DFT results

Q: What does r²SCAN+rVV10 give for Pd$_3$P$_2$S$_8$ [#164]?
A: The density is 3.57 g/cm³, the energy above competing phases is -43 meV/atom and the cohesive energy is 3.84 eV/atom.

Q: What does VASP (PBEsol) give for a Σ5(100) twist boundary in copper decorated with silver and zirconium?
A: The work of separation is 2.86 J/m², the segregation energy is -0.696 eV per solute and the embrittling potency is -0.250 eV per solute.

Q: What does HSE06+D3 give for gallium aluminum sulfide (GaAlS$_3$) [#36]?
A: The magnetic moment is 0.0 μB/atom.

Task: estimate the r2SCAN result for the (010) face of CaYGe₃ [Cmcm, No. 63].
Answer: work function 2.2 eV

Q: What does PBE give for the (111) surface plane of CaLa$_3$ intermetallic [#221]?
A: The surface energy is 0.7 J/m2.

Q: What does r2SCAN give for Cs2NiF6 [Fm-3m]?
A: The density is 4.14 g/cm³, the energy above competing phases is -119 meV/atom and the cohesive energy is 3.76 eV/atom.

Q: What does RPBE harmonic vibrations give for Rh$_3$Au/Re/Ir(111) (ε = −1.5%, T = 110 °C)?
A: The M-CO stretch of atop CO is 446 cm⁻¹ and the C-O stretch of atop CO is 2022 cm⁻¹.

Q: What does Quantum ESPRESSO (B86bPBE-XDM) give for the calculated SnHCl$_2$(CH$_3$) structure?
A: The lattice energy is 77.7 kJ/mol and the molar volume is 75.6 cm³/mol.

Task: estimate the r2SCAN result for Ca$_3$Pd intermetallic [#62].
Answer: magnetic moment 0.0 μB/atom

Task: estimate the r²SCAN+rVV10 result for RbGe$_2$F$_5$ [#46].
Answer: volume 19 Å³/atom

Task: estimate the r2SCAN result for Ba$_3$In$_2$O$_5$Cl$_2$ [#139].
Answer: volume 19 Å³/atom
Experimentally, Ba3In2O5Cl2 (I4/mmm) has a volume of 18.64 Å³/atom (diffraction).

Q: What does r²SCAN+rVV10 give for HgBeO2 [Cccm]?
A: The formation energy is -1.5 eV/atom.

Task: estimate the HSE06 result for La2Pr2O4Se3 [Amm2].
Answer: volume 21 Å³/atom

Task: estimate the r2SCAN result for the (610) face of Ca₂DySi₃ [Pnma, No. 62].
Answer: surface energy 0.9 J/m2

Task: estimate the VASP (PBEsol with hybrid band edges) result for GaSb:Cd (N_Cd = 10^17.4 cm⁻³, T$_{growth}$ = 400 °C, anion share = 0.5).
Answer: log10 of the holes per cm³ 17.53, log10 of the compensating charge per cm³ 12.12 and supersaturation -0.449 eV

Task: estimate the r²SCAN+rVV10 result for molybdenum hydride (MoH$_2$) [#225].
Answer: density 7.72 g/cm³, cohesive energy 3.50 eV/atom and states at Fermi level 0.38 per eV per atom